{"formula": "ordered Cd0.5Zn0.5Se", "sg": "P3m1", "case": "keeping the CdZnS2 lattice", "xc": "HSE06@PBE", "calculated smallest direct gap [eV]": 1.890, "measured": "unstrained Cd0.5Zn0.5Se (alloy, F-43m): band gap 2.1 eV (experimental value quoted from Adachi's 2009 compilation)"}
{"formula": "O3-NaCoO2", "case": "uniaxially strained by +2.4% along [1-100], zero transverse strain", "xc": "HSE06 hybrid DFT", "calculated smallest direct gap [eV]": 4.181}
{"formula": "KLaTi2O6", "sg": "Amm2", "xc": "DFT (PBEsol)", "calculated smallest direct gap [eV]": 2.043}
{"formula": "SnGe3SSe3", "sg": "Pm", "case": "+1.2% uniaxial strain along [010]", "xc": "HSE06@PBE", "calculated smallest direct gap [eV]": 1.364}
{"formula": "AlN", "sg": "F-43m", "case": "on the lattice of GaN", "xc": "HSE06 hybrid DFT", "calculated smallest direct gap [eV]": 4.925, "measured": "AlN (F-43m): smallest direct gap 5.93 eV (film, spectroscopic ellipsometry)"}
{"formula": "OsSnSe", "sg": "Pmn21", "xc": "GW (G₀W₀@PBE)", "calculated smallest direct gap [eV]": 1.185}
{"formula": "ordered W0.5Mo0.5S2", "sg": "Pm", "case": "-1% (001) biaxial strain", "xc": "HSE06@PBE", "calculated smallest direct gap [eV]": 2.035, "measured": "unstrained W0.5Mo0.5S2 (alloy, P63/mmc): smallest direct gap 1.92 eV (80 K, reflectance)"}
{"formula": "ordered Mg0.25Zn0.75O", "sg": "Pm", "xc": "r2SCAN meta-GGA", "calculated smallest direct gap [eV]": 1.742, "measured": "Mg0.25Zn0.75O (alloy, P63mc): band gap 3.83 eV (film, optical absorption)"}
{"formula": "ordered Sn0.75Ge0.25O", "sg": "Cm", "xc": "rev-vdW-DF2", "calculated smallest direct gap [eV]": 1.721}
{"formula": "Al2GaP2As", "sg": "P3m1", "case": "+1.5% (10-10) biaxial strain", "xc": "PBE0@PBE", "calculated smallest direct gap [eV]": 2.777}
{"formula": "BaSrHf2O6", "sg": "Fm-3m", "xc": "HSE06@PBE", "calculated smallest direct gap [eV]": 5.457}
{"formula": "alpha-cristobalite SiO2", "case": "-1.5% (001) biaxial strain", "xc": "HSE03", "calculated smallest direct gap [eV]": 7.184, "measured": "unstrained SiO2 (P42/mnm): optical gap 8.75 eV (single crystal, 290 K, optical absorption threshold)"}